Simulation summary

cadmium(II) telluride (P42/mnm) / HSE / m_e*: 0.11 m₀ [experimental value: CdTe (zincblende, F-43m): electron mass 0.11 m_e (300 K)]
AuCu3-type YTl3 (Pm-3m) / GGA-PBEsol (remark: doubtful) / density of electronic states g(E) within roughly 0.2 eV on either side of the Fermi level: 0.476 states/eV per atom
BaZnCu2P2 (P-3m1) / SevenNet-0 (machine-learned potential) (remark: without LO-TO splitting) / highest Γ-point phonon frequency: 267 1/cm
COSe (R3m), +1.5% biaxial strain in the (10-10) plane / LDA / strain energy: 0.614 meV/atom / mean in-plane normal stress in the tension-positive convention: 0.461 GPa
Cu4NbPt (F-43m), +1.2% biaxial strain in the (001) plane / SG4 / density of electronic states g(E) within roughly 0.2 eV on either side of the Fermi level: 0.597 states/eV per atom / strain energy: 3.597 meV/atom / mean in-plane normal stress in the tension-positive convention: 4.012 GPa
NiAs-type BaO (P63/mmc), at 4 GPa / LDA / computed energy band gap: 2.29 eV [experimental value: BaO (Fm-3m) at ambient pressure: band gap 3.95 eV]
CoPtTiZn (F-43m), on the lattice of TiCoNiZn / GGA-PBEsol / magnetization M: 0.20 μB per atom
IrTa (Cmcm) / HSE / speed of sound (shear waves, polycrystal): 2.566 km s⁻¹ / θ_D^el: 336.3 K
GeSeSnTe (R3m), +2% biaxial strain in the (10-10) plane / mBEEF / strain energy: 3.380 meV/atom / mean in-plane normal stress in the tension-positive convention: 1.053 GPa
C18H10Cl2O2S2 (P-1), at 1 GPa / rVV10 / computed lowest direct band-gap energy E_dir: 1.197 eV [experimental value: C18H10Cl2O2S2 (P-1) at ambient pressure: optical gap 2.08 eV (295 K, optical spectroscopy)]
AgCoLa2 (R-3m) / PET-OMat-S (machine-learned potential) / θ_D^el: 163.8 K
Co2MgZr (Fm-3m) / HSE / E_f: -0.02 eV atom⁻¹
CoNi5Pd3Pt (Pm), +3% biaxial strain in the (001) plane, other dimensions held / GGA-PBEsol / magnetization M: 0.67 μB per atom
Ta2W5 (C2/m), +3% biaxial strain in the (001) plane, other dimensions held / r²SCAN / density of electronic states g(E) within roughly 0.2 eV on either side of the Fermi level: 0.403 states/eV per atom / strain energy: 55.48 meV/atom / mean in-plane normal stress in the tension-positive convention: 16.99 GPa
Ba4MgSi4Sr3 (Pm) / r²SCAN / E_f: -0.44 eV atom⁻¹
Ag2AuSb4 (C2/m), -1% biaxial strain in the (001) plane / r2SCAN+SOC / density of electronic states g(E) within roughly 0.2 eV on either side of the Fermi level: 0.503 states/eV per atom